Compound  Space group  System  Functional  Result  experiment
AgCuCr₂Se₄  #8  (001) biaxial strain, ε = +3%  PBE  largest atomic spin magnetic moment 2.746 μB  -
YInO3  R32  -  B3LYP  theoretical energy gap 4.39 eV  YInO3 (P63cm): band gap = 3.8 eV (powder, diffuse reflectance edge)